First-principles data

crystal & symmetry & system & theory & remark & result & expt. \\
\hline
Hf$_{2}$ZrS$_{6}$ & R$\bar{3}$ & freestanding sheet, 1-layer-thick film & PBE+D3(BJ) & - & effective mass of electrons 0.44 m₀ & - \\
alpha-lithium aluminum oxide & - & (11$\bar{2}$0) face, 8.5 Å slab & PBE & - & EA 2.32 eV & - \\
rock-salt cesium chloride & - & (001) face, 14.2 Å slab & HSE06 & - & calculated minimum vertical band gap 5.761 eV & bulk CsCl (CsCl type, Pm-3m): band gap 8.3 eV (mostly low-temperature values) \\
Fe$_{6}$Sn$_{2}$GeSi$_{3}$ & P$\bar{6}$m2 & - & PET-OMat-S (machine-learned potential) & - & formation enthalpy -0.16 eV/atom & - \\
Nb$_{2}$SC MAX phase & P6$_{3}$/mmc & O substituting for C, substituted fraction x = 1/8 & PBEsol & - & DOS near E$_{F}$ (about ±0.4 eV) 0.476 states/eV per atom & - \\
SnGeSi & P3m1 & neutral vacant Ge site (next to 3 Si and 1 Sn), 24 atoms/cell & PBEsol & - & DOS near E$_{F}$ (about ±0.4 eV) 0.292 states/eV per atom & - \\
orthorhombic tridymite (silicon dioxide) & C222$_{1}$ & - & rigid-ion Morse (force field) & - & mean atomic volume 15.2 A^3/atom & volume 15.08 Å³/atom (diffraction) \\
alpha-cadmium sulphate & - & (100) face, 6.5 Å slab & PBE & doubtful: it includes the strain energy of another functional's geometry & surface energy 0.44 J/m² & - \\
zinc-blende SiGe & - & (110) face, d$_{slab}$ = 9.8 Å, hydrogen termination & PW91 & - & calculated minimum vertical band gap 1.098 eV & - \\
HgZn$_{4}$Se$_{4}$Te & Imm2 & - & PBE & - & hole conductivity effective mass (directional harmonic mean) 0.122 m₀; isotropic shear modulus μ (Hill approximation) 22.53 GPa; Hill Young's modulus E$_{H}$ 58.83 GPa; Poisson's ratio (Hill) 0.306; longitudinal wave speed c$_{L}$ in a polycrystal 3.738 km/s & - \\
W$_{2}$Mo & P$\bar{3}$m1 & - & r²SCAN & - & DOS near E$_{F}$ (about ±0.2 eV) 0.444 states/eV per atom; average Fermi velocity 8.348 10⁵ m/s & - \\
PdTe2 & Pa-3 & (001) surface, 6.7 Å film & PBE & - & EA 4.68 eV & - \\